Calculated properties

1. HoAu3 (Pmmn): r2SCAN meta-GGA atomic volume 20 Å^3/atom [experiment: volume = 19.13 Å³/atom (diffraction)]